Formula; Symmetry; Case; Functional; Theoretical energy gap [eV]; expt.
Ag2CuSbS4; I-4, no. 82; -; TASK; 0.53; -
xenotime-type ScAsO4; -; -; r2SCAN; 4.54; -
ordered Zn0.25Hg0.75Te; Amm2, no. 38; -; mBJ; 0.39; -
Ta2TiWC2 (tantalum titanium tungsten carbide); P3m1, no. 156; -; HSE06; 0.00; -
InAl4P4N; R3m, no. 160; -; PBEsol; 0.00; -
PdAu3; Pmm2; -; HSE06; 0.00; -
Sr2MnPbTe4 (strontium manganese lead telluride); P2/m, no. 10; using the Sr2CaPbTe4 cell parameters; optPBE-vdW; 1.05; -
half-Heusler ZrRuTe; -; -; HSE12; 1.96; -
ScAl4P5 (scandium aluminum phosphide); I-4, no. 82; -; evGW0@r2SCAN; 2.56; -
Cd4PbS3Te2; R3m, no. 160; using the Cd4HgS3Te2 cell parameters; TASK; 1.51; -
CuBiOTe; P4/nmm; +1.5% uniaxial strain along [100]; HSEsol+SOC; 0.16; unstrained CuBiOTe (P4/nmm): optical gap = 0.4 eV (optical absorption)
hexagonal CdTe; -; biaxially strained by +0.75% in the (11-20) plane; HSE06; 1.48; CdTe (P63mc): band gap = 1.47 eV (film, UV-Vis absorption)